FeRuBi2O6 [R3, no. 146]
functional: GGA-PBEsol
cell volume per atom: 12 Å³ per atom

Ni3O2F4 [Pmn21]
functional: PET-OMat-S (machine-learned potential)
remark: not the ground state
cell volume per atom: 11 Å³ per atom

BaSrHf2O6 [Pmm2], at 3 GPa
functional: PET-OMat-S (machine-learned potential)
cell volume per atom: 14 Å³ per atom

GaCuCaP2 [I-4m2, no. 119]
functional: PET-OMat-S (machine-learned potential)
cell volume per atom: 18 Å³ per atom

TaNb3C2N2 [I4/mmm], -1.5% biaxial strain in the (001) plane
functional: GGA-PBEsol
cell volume per atom: 10 Å³ per atom

Al4P3As [Amm2], -1% biaxial strain in the (001) plane
functional: GGA-PBE
cell volume per atom: 21 Å³ per atom

zinc-blende ZnS [F-43m], -0.5% biaxial strain in the (001) plane
functional: CHGNet 0.3.0 (machine-learned potential)
cell volume per atom: 20 Å³ per atom
measured: unstrained ZnS (F-43m): volume 19.84 Å³/atom (diffraction)

Ni2Co5SiGe3 [P-6m2, no. 187], at p = 6 GPa
functional: GGA-PBEsol
cell volume per atom: 11 Å³ per atom